First-principles data

| Compound | Space group | Case | Method | Remark | Result | measured |
|---|---|---|---|---|---|---|
| monoclinic InGa6Sb7 (indium gallium antimonide) | Cm, #8 | neutral Ga vacancy (V_Ga) (site 4 of 6), 42-atom host supercell | HSE06 | doubtful: a hybrid seldom loses a moment, so this one has probably kept a false state from its start | calculated energy separation between the highest filled and lowest empty states 0.000 eV; total spin moment per cell 0.004 μB; maximum site-projected spin moment 0.003 μB | - |
| trigonal Hf-Au-Cu-Al compound Hf3Au2CuAl3 | P31m, #157 | neutral Al vacancy (V_Al), 27-atom host supercell, chemical potentials taken from the elemental phases | r²SCAN-L | doubtful: it includes the strain energy of another functional's geometry | E_f 2.14 eV | - |
| scheelite-type SrMoO4 | I41/a | - | rVV10+U | - | effective mass of electrons 2.67 m₀ | - |
| monoclinic Ti-Ir-Ga compound Ti8Ir2Ga(001) surface | C2/m, #12 | film thickness 11.9 Å | HSE06 | - | calculated electronic band gap 0.00 eV | - |
| tetragonal Ca2PtAuN (calcium platinum gold nitride) | P4/mmm, #123 | neutral Pt-on-Au antisite defect (Pt_Au), 30-atom host supercell, chemical potentials taken from the elemental phases | SCAN+rVV10 | doubtful: it includes the strain energy of another functional's geometry | E_f 0.22 eV | - |
| Y3Al | Pm-3m | - | HSE12s | - | calculated electronic band gap 0.00 eV | - |
| monoclinic HgSnS (mercury tin sulfide) | P2_1/m, #11 | (010)-oriented surface, film thickness 11.9 Å | HSE06 | - | calculated E_g^dir 0.570 eV | - |
| NbMo4 | I4/m | (100) surface, 10.6 Å film | r²SCAN+rVV10 | - | density of states within about 0.2 eV of the Fermi energy 0.863 states/eV per atom | - |
| tetragonal Mg-Ti-Nb compound MgTi2Nb(110) surface | P4/mmm, #123 | film thickness 7.0 Å | r²SCAN+SOC | - | E_vac − E_F 4.24 eV | - |
| tetragonal Au-Cu-Bi compound Au5CuBi4(110) surface | I4, #79 | film thickness 18.2 Å | HSE06 | doubtful: it includes the strain energy of another functional's geometry | surface energy per unit area 0.38 J/m² | - |
| rhombohedral Ga3Al4P7 (gallium aluminum phosphide) | R3, #146 | neutral P vacancy (V_P) (next to 2 Al and 2 Ga), 28-atom host supercell | PBEsol | - | total spin moment per cell 0.937 μB; maximum site-projected spin moment 0.099 μB | - |
| monoclinic AgScO2 (silver scandium oxide) | C2/m, #12 | - | HISS | - | strong optical absorption onset E_onset at 10 μm⁻¹ 4.917 eV; reflectivity at 589 nm 13.54 %; refractive index n (λ = 589 nm) 2.164; imaginary refractive index (589 nm) 0.000; refractive index n (λ = 193 nm) 2.146; imaginary refractive index (193 nm) 1.562 | - |
| rhombohedral Sc-Ir-Ga compound ScIr2Ga4 | R-3m, #166 | Sn substituting for Ga (Sn_Ga) (10-fold site), 1 in every 16 substituted | HSE06 | - | substitution energy 0.55 eV | - |
| monoclinic PdSeO3 | C2/m, #12 | 2D slab, 2L | HISS | - | calculated electronic band gap 3.24 eV | PdSeO3 (P21/m): optical gap 2.71 eV (nanostructure, 2 layers, UV-vis absorption) |
| rhombohedral Mg-Pd-Au compound Mg4PdAu2 | R-3m, #166 | - | HSE06 | - | calculated electronic band gap 0.00 eV | - |
| SrMgZn2F8 | Cmmm | (010) surface, 3.5 Å film | MACE-MPA-0 (machine-learned potential) | - | surface energy per unit area 0.61 J/m² | - |
| triclinic MnTa2F12 (manganese tantalum fluoride) | P-1, #2 | - | LDA | - | maximum site-projected spin moment 4.569 μB | - |
| tetragonal Rh-Hg compound RhHg2 | P4/mmm, #123 | Cd substituting for Hg (Cd_Hg), 1 in every 16 substituted | PBEsol | - | substitution energy -0.15 eV | - |
| cubic Hf-Rh-Co-Ga compound HfRhCoGa | F-43m, #216 | - | r²SCAN | - | magnetic moment per atom 0.25 μ_B/atom | - |
| orthorhombic Fe-Co-Al compound FeCo5Al6(010) surface | Cmmm, #65 | film thickness 18.0 Å | PBEsol | - | density of states within about 0.2 eV of the Fermi energy 0.612 states/eV per atom | - |
| monoclinic Co-Rh-Ni-Cu compound CoRhNi6Cu6 | Pm, #6 | - | PBEsol | - | density of states within about 0.4 eV of the Fermi energy 1.018 states/eV per atom; near-E_F spin polarization -47.40 %; maximum site-projected spin moment 1.521 μB; alloy formation enthalpy from the R3m parent compounds CoNi3Cu3 and RhNi3Cu3 -5.937 meV per atom | - |
| rhombohedral Ca2N (calcium nitride) | R-3m, #166 | O substituting for N (O_N), 1 in every 16 substituted | r²SCAN | - | density of states within about 0.4 eV of the Fermi energy 0.277 states/eV per atom | - |
| monoclinic Ga2AlP2Sb | Cm, #8 | - | MACE-MPA-0+D3(BJ) (machine-learned potential) | without LO-TO splitting | maximum zone-center phonon frequency (no LO-TO splitting) 423 cm-1 | - |
| tetragonal Ti-Nb-V compound TiNbV(110) surface | P4/nmm, #129 | film thickness 4.5 Å | r²SCAN+rVV10 | - | E_vac − E_F 4.50 eV | - |
| orthorhombic Ir-Cu-Al-Ga compound Ir4CuAlGa2 | Amm2, #38 | - | PET-OMAD-S (machine-learned potential) | - | polycrystalline shear wave velocity 2.447 km/s; θ_D^el 343.9 K | - |
| monoclinic Cu-Rh-Al compound Cu2Rh2Al7 | C2/m, #12 | - | r²SCAN | - | average distance between Rh and its 10 nearest neighbours 2.647 Å | - |
| monoclinic InAl7P2As6 | Pm, #6 | neutral As-on-P antisite defect (As_P) (next to 4 Al), 32-atom host supercell | r²SCAN | - | average outward breathing displacement of the defect's nearest neighbours 0.051 Å; maximum atomic displacement in the host lattice 0.061 Å | - |
| triclinic Fe-Co-Pd compound Fe2Co3Pd3 | P-1, #2 | - | r²SCAN | doubtful: it relaxed to a cell whose proportions differ from the given one's by over 8% | magnetic moment per atom 1.62 μ_B/atom | - |
| orthorhombic ZrIrSi (zirconium iridium silicide) | Pnma, #62 | - | r²SCAN | - | density of states within about 0.4 eV of the Fermi energy 0.501 states/eV per atom | - |
| monoclinic RbO2F2(010) surface | C2/m, #12 | film thickness 4.4 Å | PBEsol | doubtful: the cells may differ in a second way, such as a distortion that only some of them made, so their differences needn't come from the stated change | E_vac − E_F 5.56 eV | - |
| monoclinic NiN2S2 | C2/m, #12 | - | HSE06 | - | calculated largest energy gap near the Fermi level 1.008 eV; calculated energy separation between the highest filled and lowest empty states 1.008 eV | - |
| tetragonal La-Ag-Sn compound LaAg2Sn2 | I4/mmm, #139 | - | LDA | - | density of states within about 0.4 eV of the Fermi energy 0.283 states/eV per atom | - |